At the PBEsol level, rhombohedral Pd1 Pt2 Rh1 Sc4 (R3̄m) shows a D(E) averaged from about 0.4 eV below to about 0.4 eV above EF of 0.622 states/eV per atom.
At the HSE06 level, a Si_Sb center in hexagonal Fe1 Sb2 Y6 (P6̄2m) (1 out of 6) (remark: doubtful: the cells may be in different spin or electronic states, so their differences needn't come from the stated change) shows a D(E) averaged from about 0.4 eV below to about 0.4 eV above EF of 0.505 states/eV per atom, a spin polarization near EF of 1.11 %, a net μ_spin per cell of 6.608 μB and a largest atomic spin magnetic moment of 3.235 μB.
At the PBEsol level, tetragonal Br2 Cl4 K2 Mn1 (I4/mmm) shows a V/N of 26.1 Å³ per atom.
At the HSE06 level, Sc substituting for Mg (site 3 of 3) in Mg5P8 (C2/m) (1 in 10) shows a theoretical largest eigenvalue gap in the neighborhood of the Fermi level of 1.138 eV and a theoretical E_gap (HOMO-LUMO) of 0.000 eV.
At the rVV10 level, a nanosheet of monoclinic S1 Se1 Zr1 (P2/m) (N = 2 layers) shows a me* of 0.40 m_e.
According to LDA, a Bi_Ti center in trigonal Si2 Ti1 (P3₂12) (1 out of 9) (remark: doubtful: it includes the strain energy of another functional's geometry) has a ΔE_sub of 5.28 eV.
At the PBEsol+D3(BJ) level, orthorhombic Ba1 O7 Si2 Zn2 (Cmcm) shows a theoretical band gap Eg of 3.37 eV.
According to PBEsol, a (0001)-oriented hexagonal Sc3 Zr1 surface (P6₃/mmc) (7.6 Å thin film) has a work function of 3.84 eV.
At the r2SCAN+D4+SOC level, rhombohedral Ag2 Ca1 Li2 P2 (R3̄m) shows a D(E) averaged from about 0.2 eV below to about 0.2 eV above EF of 0.074 states/eV per atom.
At the mBEEF level, Pb substituting for Zr in Zr3O (R-3c) (1 in 24) (remark: doubtful: it includes the strain energy of another functional's geometry) shows a ΔE_sub of 1.08 eV.
According to SevenNet-0 (machine-learned potential), a V_Al⁰ center (site 1 of 3) in tetragonal Al3 Co1 Ni3 Pt1 (P4mm) (32-atom supercell, elemental reference states) has a formation energy E_f of 2.38 eV.
At the rVV10 level, Bi substituting for Sn (site 1 of 2) in ZrSn3Se8 (P-1) (1 in 6) shows a D(E) averaged from about 0.4 eV below to about 0.4 eV above EF of 0.436 states/eV per atom.
According to SevenNet-l3i5 (machine-learned potential), Fe5Ni6Ge (Immm) (remark: without LO-TO splitting) has an ω_max(Γ) of 246 cm^-1.
At the HSE06 level, a (110)-oriented monoclinic O7 Sr2 Ta2 surface (C2/m) (5.6 Å thin film) shows a theoretical smallest direct gap of 5.271 eV. Experiment gives bulk O7 Sr2 Ta2 (Cmcm) a band gap of 4.5 eV.
At the optB88-vdW level, a V_Fe⁰ center (next to 4 Co and 10 Fe) in tetragonal Co2 Fe9 Pt1 (P4/mmm) (24-atom supercell, elemental reference states) (remark: doubtful: it includes the strain energy of another functional's geometry) shows a formation energy E_f of 2.32 eV.
According to r2SCAN, a (010)-oriented monoclinic K1 O3 Ru1 surface (P2₁/c) (8.2 Å thin film) has a CBM depth below vacuum of 3.93 eV.
At the PET-MAD-S 1.6 (machine-learned potential) level, a (010)-oriented monoclinic Ag3 Pt1 surface (C2/m) (4.2 Å thin film) shows a specific surface energy of 1.35 J m⁻².
At the PBEsol level, tetragonal Mn1 Pt9 Zr2 (P4/mmm) shows a D(E) averaged from about 0.4 eV below to about 0.4 eV above EF of 0.533 states/eV per atom, a spin polarization near EF of 21.30 % and a largest atomic spin magnetic moment of 3.983 μB.
At the LDA level, W substituting for Nb in HfNb2C3 (P-3m1) (1 in 8) shows a D(E) averaged from about 0.4 eV below to about 0.4 eV above EF of 0.321 states/eV per atom.
According to WC, orthorhombic Br5 P1 (Pbcm) has a theoretical band gap Eg of 1.79 eV.
According to PBEsol, a (001)-oriented orthorhombic O7 P2 Zr1 surface (Pnnm) (10.9 Å thin film) has a CBM depth below vacuum of 5.21 eV.
According to r2SCAN, tetragonal In1 Rh2 U2 (P4/mbm) has a theoretical band gap Eg of 0.00 eV. Measurements on it find a band gap of 0 eV (a metal, no gap).
At the r2SCAN level, CaCuIn4 (P21/m) shows a D(E) averaged from about 0.4 eV below to about 0.4 eV above EF of 0.289 states/eV per atom.
At the r2SCAN level, Pb substituting for Ga in Sr5Ga2Al3Sn (P-6m2) (1 in 6) shows a D(E) averaged from about 0.4 eV below to about 0.4 eV above EF of 0.308 states/eV per atom.
According to r2SCAN+SOC, a (110)-oriented cubic La1 Pt1 surface (Fm3̄m) (8.4 Å thin film) has a theoretical band gap Eg of 0.00 eV. When bulk La1 Pt1 (Cmcm) is measured, the band gap is 0 eV (a metal, no gap).
At the r2SCAN level, a B_Ga⁰ center (site 1 of 2) in rhombohedral Al2 As5 B1 Ga2 (R3m) (40 atoms/cell) shows a theoretical largest eigenvalue gap in the neighborhood of the Fermi level of 0.415 eV and a theoretical E_gap (HOMO-LUMO) of 0.415 eV.
At the r2SCAN level, a Zn_Al center (2-fold site) in tetragonal Al5 Rh1 (I4/mcm) (1 out of 20) shows a cell parameter a of 6.348 Å, a cell length c of 9.731 Å, a mean dopant–neighbour distance over the 2 closest atoms of 2.478 Å and a relative change in volume per atom of -0.606 %.
At the SCAN+rVV10 level, a V_N⁰ center in trigonal La3 N2 S1 (P3̄m1) (24-atom supercell, elemental reference states) (remark: doubtful: it includes the strain energy of another functional's geometry) shows a formation energy E_f of 4.06 eV.
At the mBEEF level, a (110)-oriented tetragonal Al1 Zn3 surface (P4/mmm) (5.9 Å thin film) (remark: doubtful: it includes the strain energy of another functional's geometry) shows a specific surface energy of 1.02 J m⁻².
At the r2SCAN level, a (100)-oriented monoclinic Nb4 Ti1 surface (C2/m) (6.7 Å thin film) shows a D(E) averaged from about 0.2 eV below to about 0.2 eV above EF of 1.174 states/eV per atom.
At the SOGGA level, a Mg_Ag⁰ center (8-fold site) in rhombohedral Ag4 Al1 Mg3 (R3̄m) (32 atoms/cell) shows a D(E) averaged from about 0.4 eV below to about 0.4 eV above EF of 0.257 states/eV per atom.
According to r2SCAN, a (100)-oriented monoclinic C1 Hf5 N4 surface (C2/m) (9.2 Å thin film) has a specific surface energy of 2.60 J m⁻².